Calculations on trigonal ordered MoSe$_{1.5}$Te$_{0.5}$ [P3m1] (+1.2% axial strain in the [11$\bar{2}$0] direction) with GGA-PBEsol yield a computed direct gap E$_g$,dir of 1.080 eV. In experiments on MoSe1.5Te0.5 (alloy, P63/mmc), the optical gap is 1.42 eV (1 layer, photoluminescence peak).
With rev-vdW-DF2, we obtain for monoclinic ZrSi$_5$N$_8$ [Pm] a computed direct gap E$_g$,dir of 2.648 eV.
Calculations on rhombohedral KYS$_2$ [R$\bar{3}$m] (uniaxial [11$\bar{2}$0] strain of +1.5%, laterally clamped) with r²SCAN yield a computed direct gap E$_g$,dir of 3.481 eV.
With GGA-PBE, we obtain for tetragonal magnesium dicarbide [I4/mmm] a computed direct gap E$_g$,dir of 3.505 eV.
With HSE06@PBE, we obtain for monoclinic CdZn$_5$O$_6$ [Cm] (-4.5% (010) biaxial strain) a computed direct gap E$_g$,dir of 2.071 eV.
With GGA-PBEsol, we obtain for tetragonal ordered Mg$_{0.2}$Cd$_{0.8}$O [I$\bar{4}$m2] (remark: doubtful: the gap is so narrow that the bands may be crossed or inverted) a computed direct gap E$_g$,dir of 0.048 eV.
Calculations on anatase-type tin(IV) oxide (-1.5% (100) biaxial strain) with HSE06@PBE yield a computed direct gap E$_g$,dir of 3.912 eV. In experiments on unstrained SnO2 (P42/mnm), the band gap is 3.6 eV (300 K, optical).
Calculations on orthorhombic Pb$_3$ZrSn$_2$O$_9$ [Pmm2] ((001) in-plane biaxial strain of +1%, no out-of-plane cell relaxation) with GGA-PBEsol yield a computed direct gap E$_g$,dir of 1.931 eV.
With RPBE, we obtain for Si3P4 [P63/m] (at 3 GPa) (remark: doubtful: the gap is so narrow that the bands may be crossed or inverted) a computed direct gap E$_g$,dir of 0.073 eV.
With PBE+U, we obtain for elpasolite Cs2NaBiF6 [Fm-3m, No. 225] a computed direct gap E$_g$,dir of 5.145 eV.
Calculations on hexagonal trirubidium antimonide [P6$_3$/mmc] (+2.4% (0001) biaxial strain) with PBE0@PBE yield a computed direct gap E$_g$,dir of 1.313 eV. Experiment gives unstrained Rb3Sb (β, Fm-3m) a band gap of 1.0 eV.
Calculations on monoclinic ordered Si$_{0.5}$Ge$_{0.5}$ [Pm] (-2% axial strain in the [001] direction) with GGA-PBE yield a computed direct gap E$_g$,dir of 0.313 eV.
Calculations on a 2D sheet of GeBiSbTe4 (biaxial strain ε∥ = +0.5%) with GLLB-SC yield a computed direct gap E$_g$,dir of 0.880 eV.
Calculations on Hf2SrBaO6 [Cmmm] (uniaxial [100] strain of -0.75%) with HSE06@PBE yield a computed direct gap E$_g$,dir of 5.578 eV.
With PBE0, we obtain for cubic barium monoselenide [Fm$\bar{3}$m] (in the unit cell of BaTe) a computed direct gap E$_g$,dir of 3.826 eV. In experiments on unstrained BaSe (NaCl type, Fm-3m), the smallest direct gap is 3.66 eV (single crystal, 2 K, direct gap at X point).
Calculations on orthorhombic silicon(IV) oxide [Ima2] with HSE06@PBE yield a computed direct gap E$_g$,dir of 7.665 eV. Measurements on SiO2 (P42/mnm) find an optical gap of 8.75 eV (single crystal, 290 K, optical absorption threshold).
Calculations on trigonal CdGeNAs [P3m1] with PBE0 yield a computed direct gap E$_g$,dir of 1.139 eV.
With GGA-PBEsol, we obtain for CdPbSeTe [P3m1] a computed direct gap E$_g$,dir of 1.068 eV.
With HSE06@PBE, we obtain for rhombohedral thallium bismuth disulfide [R$\bar{3}$m] a computed direct gap E$_g$,dir of 0.885 eV. In experiments on it, the band gap is 0.4 eV.
With HSE06@PBE, we obtain for tetragonal Li$_2$TaNbO$_6$ [P4/m] (under 3 GPa) a computed direct gap E$_g$,dir of 4.198 eV.
With GGA-PBEsol, we obtain for GaAl4P5 [R3m] (+2% biaxial strain in the (0001) plane) a computed direct gap E$_g$,dir of 1.637 eV.
With HSE, we obtain for rhombohedral CdB$_2$HfO$_6$ [R$\bar{3}$] a computed direct gap E$_g$,dir of 6.368 eV.
With GGA-PBEsol, we obtain for orthorhombic WCrO$_6$ [Cmm2] (sheared by +1.8% between the [010] and [001] axes) a computed direct gap E$_g$,dir of 0.862 eV.
With GGA-PBEsol, we obtain for rhombohedral LaYAl$_2$O$_6$ [R32] (-1.2% (0001) biaxial strain) a computed direct gap E$_g$,dir of 4.575 eV.